DFT results

niobium monocarbide (P-6m2, No. 187) by PET-OMat-S (machine-learned potential) => ΔHf -0.14 eV/atom [experiment: NbC (Fm-3m): formation enthalpy -141 kJ/mol]